First-principles data

With PBEsol, we obtain for Cs2TiF6 in P-3m1 a density ρ of 4.338 g/cc, an average nearest-neighbor distance of 2.153 angstrom, a unit-cell parameter a of 6.150 angstrom, a cell length c of 4.997 angstrom and a Cs–neighbour distance averaged over the 12 closest atoms of 3.157 angstrom. As measured, Cs2TiF6 (P-3m1) has a density of 4.1 g/cm³ and a = 6.15, c = 4.96 Å (hexagonal, X-ray diffraction).
Calculations on SnO2 in I-42d with PBE yield a volume of 23.1 Å³/atom. Experimentally, SnO2 (P42/mnm) has a volume of 11.92 Å³/atom (diffraction).
Calculations on a (010)-oriented surface of orthorhombic ordered W0.5Mo0.5Si2 in Cmmm, no. 65 (7.9 Å film) with PBEsol yield a work function Φ of 4.40 eV.
With PBEsol, we obtain for monoclinic indium aluminum oxide (InAlO3) in Cm, no. 8 a density ρ of 5.525 g/cc, an average nearest-neighbor distance of 1.902 angstrom, a unit-cell parameter a of 12.01 angstrom, a unit cell dimension b of 3.101 angstrom, a cell length c of 6.401 angstrom and a cell angle beta (conventional cell) of 106.8 °.
Calculations on a neutral strontium vacancy (V_Sr) in tetragonal ordered SrZr0.5Ti0.5O3 in I4/m, no. 87 (30-atom cell) with PBEsol (remark: doubtful: the moment doesn't fit the electron count, so bands are partly filled on this k-mesh) yield a net spin magnetic moment per cell of 1.823 μ_B and a maximum site-projected spin moment of 0.131 μ_B.
Calculations on ZnCdO2 in P4/mmm with r²SCAN (remark: doubtful: it includes the strain energy of another functional's geometry) yield an E_mix (ref. CdO and ZnO, both Fm-3m) of 115.1 meV per atom.
With optB88-vdW, we obtain for a (11-20)-oriented surface of rhombohedral ordered CdSe0.5Te0.5 in R3m, no. 160 (9.1 Å film) an IP of 5.58 eV.
Calculations on neutral interstitial aluminum (Al_i) in monoclinic ordered Ga0.4Al0.6Sb0.8As0.2 in Cm, no. 8 (30-atom cell, from the pure elements) with SCAN (remark: doubtful: it includes the strain energy of another functional's geometry) yield a ΔEf of 1.51 eV.